crystal	space group	method	theoretical bandgap energy [eV]	expt.
VTaB2	Amm2, #38	DFT (r2SCAN)	0.00	-
FeMnLaSrO6	Pmma, #51	hybrid DFT (HSE06)	1.92	-
V9O17	P1, #1	hybrid DFT (HSE06)	0.81	-
C8H12N2NiO4S	Pmc21, #26	r2SCAN+rVV10	3.15	-
Sr12P6O	R-3, #148	hybrid DFT (HSE06)	0.00	-
Ca2BaF7	C2/m, #12	hybrid DFT (HSE06)	1.38	-
Ru2LaSi2	I4/mmm, #139	DFT (r2SCAN)	0.00	band gap 0 eV (ThCr2Si2 type, a metal, no gap)
PtCoO4	Fdd2, #43	r2SCAN+U	0.00	-
ReK2O4	C2/m, #12	hybrid DFT (HSE06)	2.19	-
MnLiF5	Pmmn, #59	hybrid DFT (HSE06)	3.76	-
La2AuO4	Cmce	hybrid DFT (HSE06)	0.00	-
Fe2NiGe2	Pmma	hybrid DFT (HSE06)	0.00	-
Au4AgV	Pmmm, #47	DFT (r2SCAN)	0.00	-
ULi4O5	I4/m, #87	hybrid DFT (HSE06)	4.04	-
HfMnF6	Fm-3m, #225	hybrid DFT (HSE06)	6.19	-
PuRbCl5	C2/c, #15	hybrid DFT (HSE06)	2.49	-
Ge5As2Te8	P-3m1	hybrid DFT (HSE06)	0.24	-
MoGd2O6	I41/acd, #142	hybrid DFT (HSE06)	3.74	MoGd2O6 (C2/c): band gap 3.28 eV (powder, absorption edge from reflection spectrum)
Cd5PoS4	I-4m2, #119	hybrid DFT (HSE06)	0.56	-
Sr2CrSbO6	I4/m	hybrid DFT (HSE06)	3.49	-
GdCl2F	C2/c, #15	hybrid DFT (HSE06)	6.28	-
SrMg2V2O8	I41cd	hybrid DFT (HSE06)	5.22	-
SnCe2Cs3S6	C2/m, #12	hybrid DFT (HSE06)	0.22	-
VPu2Cl8	C2/m, #12	r2SCAN+U+rVV10	0.56	-